* Sr3Ga2P4 [C2/c, No. 15]: DFT-HSE06 magnetic moment 0.0 μB/atom
* PON [I212121]: G₀W₀@r2SCAN, before the exciton computed band gap by G0W0, before the exciton 8.06 eV
* Lu2PdO4(310) surface [Cmce, No. 64]: DFT-r2SCAN surface energy 1.6 J/m2
* kotulskite (PdTe), face: (0 0 1): DFT-r2SCAN surface energy of the lowest termination of (001) 0.24 J/m², work function of the lowest termination of (001) 4.93 eV
* Ba4In6O13 [Iba2, No. 45]: r2SCAN+rVV10 magnetic moment 0.0 μB/atom
* LiGeSbTe3 [P1]: DFT-HSE06 computed least direct gap 0.43 eV, computed band gap with spin-orbit coupling 0.36 eV
* TaSbO4 [Pnna]: DFT-HSE06 least vertical distance from the electrons' band to the next, near its edge, in HSE06, up to 5 eV 0.00 eV
* Zn5SeS4 [R3m, No. 160], neutral v_Zn defect: r2SCAN+rVV10 (remark: unsure) change of the net moment by a vacancy 0.00 μB
* AcTe [Fm-3m]: r2SCAN+rVV10 magnetic moment 0.0 μB/atom
* MgZnO2 [P3m1, No. 156]: a search for surface states (r2SCAN) (remark: may differ on a face or cut of like energy) computed semilocal surface band gap 2.05 eV
* Zr5Pt3(10-12) surface [P63/mcm, No. 193]: DFT-r2SCAN surface energy 1.6 J/m2
* NbCuGa [Amm2, No. 38]: DFT-r2SCAN volume 14 Å³/atom
* La2MgRu2(100) surface [C2/c, No. 15]: DFT-r2SCAN work function 2.6 eV
* Cu2BeSnTe4 [I-42m, No. 121]: DFT-r2SCAN magnetic moment 0.0 μB/atom
* Zr4NiN2 [Cmcm, No. 63]: DFT-r2SCAN density 7.12 g/cm³, cohesive energy 6.59 eV/atom, states at Fermi level 0.586 per eV per atom
* ThAsS [P4/nmm, No. 129]: DFT-r2SCAN formation energy -1.8 eV/atom
* Nb48Si15Sb(-111) surface [P1, No. 1]: DFT-r2SCAN surface energy 2.4 J/m2
* palmierite-type Ba3Nb2O8(10-11) surface: DFT-r2SCAN (remark: about 1.4 eV more on a face of like energy; the crystal distorts in a learned potential) semilocal electron affinity -0.22 eV, semilocal ionisation energy 5.05 eV
* MgCrO4 [I41/a, No. 88]: DFT-r2SCAN depth of the self-trapped electron's level 1.02 eV, electron self-trapping energy 0.27 eV
* Ba3Hf2O7(001) surface [I4/mmm, No. 139]: HSE06, as a correction to r2SCAN+rVV10 ionisation energy by HSE06 4.68 eV, electron affinity by HSE06 at the most stable face -0.53 eV
* wurtzite-derived MgGeN2: derived from HSE06, and from the study of self-trapping (r2SCAN, with the carrier's self-interaction removed), with any spin-orbit correction computed band gap, with any spin-orbit shift, less the depth of the self-trapped hole's level 3.55 eV
* MgHg2Te3 [Cc, No. 9]: r2SCAN+rVV10 volume 34 Å³/atom
* orthorhombic YMnO3: HSE06, on the structure from r2SCAN, of the electrons alone, at long wavelengths birefringence 0.091, refractive index 2.209 [lab value: YMnO3 (hexagonal, P63cm): refractive index = 4 (far infrared, 15 to 50 cm-1, far-infrared transmission)]
* MgZn2O3 [Cmc21]: HSEsol computed band gap 3.4 eV [lab value: MgZn2O3 (alloy, P63mc): band gap = 3.99 eV (film, optical transmission)]